DFT results

tetragonal Co$_3$NiH$_2$ [P4/mmm, #123] by r2SCAN+rVV10 => atomic volume 7.8 Å³ per atom
orthorhombic Ta$_2$Fe [Fddd, #70] by PBE => maximum magnetic moment on an individual atom 0.60 μB, μ$_{0M}$ 0.14 T, absolute spin polarisation at the Fermi level 8 %, FM stabilisation energy against the most favourable competing order 1.1 meV per magnetic atom
triclinic Hf$_7$O$_8$N$_4$ [P-1, #2] by PBE => net magnetic moment μ 0.00 μB/atom
orthorhombic Mg(OH)$_2$ [Fdd2, #43] by rVV10 => formation energy -1.81 eV atom⁻¹ [lab value: Mg(OH)2 (P-3m1): formation enthalpy = -924.3 kJ/mol (at 298 K)]